Simulation summary

At the r²SCAN level, AgAl3 (space group #221) shows a density of states within about 0.2 eV of the Fermi level of 0.322 states/eV per atom and a mean Fermi velocity of 13.91 10⁵ m/s.
According to GGA-PBE, AgAu3S2 (space group #12) has a density of 9.094 g/cm³, a mean distance to the nearest neighbour of 2.399 Å, a lattice constant a of 16.93 Å, a lattice constant b of 4.514 Å, a lattice constant c of 7.844 Å and a β of the conventional cell of 111.6 °.
At the GGA-PBEsol level, PtSi (space group #119) shows a volume of 15.3 Å³ per atom. Measurements on PtSi (Pnma) find a volume of 14.79 Å³/atom (diffraction).
At the WC level, TaNbV2O10 (space group Pm) shows a mean electron mass of 1.26 electron masses.
According to GGA-PBEsol, MoN2Nb (space group #187) (on the lattice of WMoN2) has a density of states within about 0.2 eV of the Fermi level of 0.385 states/eV per atom.
At the GGA-PBEsol level, EuSiZn (space group #71) shows a lattice constant a of 4.180 Å, a lattice constant b of 7.289 Å, a lattice constant c of 8.093 Å, a density of 6.612 g/cm³, a mean distance to the nearest neighbour of 2.646 Å and a shortest distance from Eu to its first shell of neighbours of 3.148 Å.
At the GGA-PBEsol level, Cd3Mg2S4Se (space group #160) shows an energy of formation of -0.94 eV per atom.
At the GGA-PBE level, BaNb2O6Sr (space group #225) shows a density of 6.145 g/cm³, a mean distance to the nearest neighbour of 2.215 Å, a lattice constant a of 8.182 Å and a mean distance from the Nb site to its 6 nearest neighbours of 2.046 Å.
According to GGA-PBEsol, CuLa2S6Zr (space group #225) has a density of states within about 0.2 eV of the Fermi level of 0.289 states/eV per atom.
At the PET-MAD-S 1.6 (machine-learned potential) level, In4GaSb3N2 (space group Imm2) (remark: without LO-TO splitting) shows a top optical phonon of 569 cm⁻¹.
At the GGA-PBEsol level, cubic perovskite BaMoO3 (+1% biaxial strain in the (110) plane) shows a density of states within about 0.2 eV of the Fermi level of 0.371 states/eV per atom, an energy relative to the unstrained cell of 2.252 meV/atom and a mean in-plane stress, positive in tension of 3.099 GPa.
According to revPBE, CoPdSi2W8 (space group #89) (remark: doubtful: it includes the strain energy of another functional's geometry) has an energy of formation of 0.04 eV per atom.
At the r²SCAN level, K2SnCl6 (potassium hexachlorostannate) (space group #14) (+2.4% biaxial strain in the (010) plane) shows a theoretical band gap of 3.44 eV.
According to r²SCAN, Hf3NbO8 (space group P-4m2) (at 6 GPa) has a lattice constant a of 3.533 Å, a lattice constant c of 10.13 Å, a density of 9.928 g/cm³, a mean distance to the nearest neighbour of 2.044 Å and a mean distance from the Nb site to its 4 nearest neighbours of 2.032 Å.
According to GGA-PBEsol, CsCl-type AgCd (on the lattice of MgAg) has a density of states within about 0.2 eV of the Fermi level of 0.245 states/eV per atom, a mean Fermi velocity of 14.67 10⁵ m/s, a shear modulus (Hill average) of 23.23 GPa, a Young's modulus (Hill average) of 65.14 GPa, an elastic constant C11 of 114.6 GPa and an elastic constant C12 of 108.5 GPa.
At the GGA-PBE level, Cs2I6MnNi (space group #164) shows a largest spin moment on one atom of 4.302 μB.